According to r2SCAN meta-GGA, cesium nitrite (CsNO2) [P3121] has a volume of 21 Å³ per atom.

At the r2SCAN+rVV10 level, BaSrCdTe3 [Pnma] shows a volume of 36 Å³ per atom.

At the DFT (PBEsol) level, Sc3Ti3C5 [Cm] shows a volume of 12 Å³ per atom.

According to DFT (PBEsol), KTi5O4Te2 [P4/mmm] has a volume of 17 Å³ per atom.

According to r2SCAN meta-GGA, MgMoB4 [Immm] has a volume of 9 Å³ per atom.

According to r2SCAN+rVV10, Cs3In2B4N4 [P3m1] has a volume of 29 Å³ per atom.

According to r2SCAN+rVV10, InGa3Te4 [P2/m] has a volume of 33 Å³ per atom.

According to r2SCAN+rVV10, VAlSi30C32 [P-43m] has a volume of 10 Å³ per atom.

At the r2SCAN meta-GGA level, NiGeAs [Pmn21] shows a volume of 16 Å³ per atom.

At the r2SCAN+rVV10 level, ordered Mg0.5Hg0.25Zn0.25Se [I-42m] shows a volume of 26 Å³ per atom.

At the r2SCAN+rVV10 level, Sr4AcAsSe4 [P4/nmm] shows a volume of 31 Å³ per atom.

According to r2SCAN+U, MoSi2O7 [Cc] has a volume of 15 Å³ per atom.

According to r2SCAN meta-GGA, ZnAl2SiN4 [Pc] has a volume of 10 Å³ per atom.

At the r2SCAN+rVV10 level, Li3B13N13 [Pm] shows a volume of 9 Å³ per atom.

Experiment gives WB2 (P6/mmm) a volume of 8.03 Å³/atom (diffraction). At the r2SCAN meta-GGA level, tungsten diboride (WB2) [R-3m] shows a volume of 10 Å³ per atom.

At the r2SCAN meta-GGA level, TaCoPtZn [F-43m] shows a volume of 14 Å³ per atom.

According to r2SCAN+U, Wadsley–Roth titanium niobium oxide has a volume of 13 Å³ per atom.

At the r2SCAN+rVV10 level, ordered Ba0.2Ca0.8Te [R-3m] shows a volume of 34 Å³ per atom.

At the r2SCAN meta-GGA level, Rb3W2O8 [P2/c] shows a volume of 19 Å³ per atom.

Experiment gives VNi3 (I4/mmm) a volume of 11.14 Å³/atom (diffraction). At the r2SCAN meta-GGA level, VNi3 [Cmcm] shows a volume of 11 Å³ per atom.

According to r2SCAN meta-GGA, Hf26Ta4W2C19N13 [P4/mmm] has a volume of 12 Å³ per atom.

According to r2SCAN+D4, (AsF5)15(COF4) [Cm] has a volume of 14 Å³ per atom.

According to r2SCAN meta-GGA, SrPbIn2Ge8N14 [P3] has a volume of 13 Å³ per atom.

According to r2SCAN meta-GGA, Be5TiN4 [Pmma] has a volume of 7 Å³ per atom.